Simulation summary

According to PBEsol, β′-ZnAu (at 4 GPa) has a mean atomic volume of 15 Å3/atom. Experiment gives ZnAu (Pm-3m) at ambient pressure a volume of 15.58 Å³/atom (diffraction). According to PBE, TiHf₂SiO₈ (Cmm2) (+2% biaxial strain in the (100) plane, other dimensions held) has an average distance from each atom to its closest neighbor of 1.930 Å, a shortest center-to-vertex distance in the Si coordination polyhedron of 1.813 Å and a longest Si–neighbour distance in the first coordination sphere of 1.988 Å. At the rev-vdW-DF2 level, TiAlGeN (P-6m2) (at 6 GPa) shows a mean atomic volume of 15 Å3/atom. According to PBEsol, ordered AlP₀.₆As₀.₄ (R3m) has a mean atomic volume of 21 Å3/atom.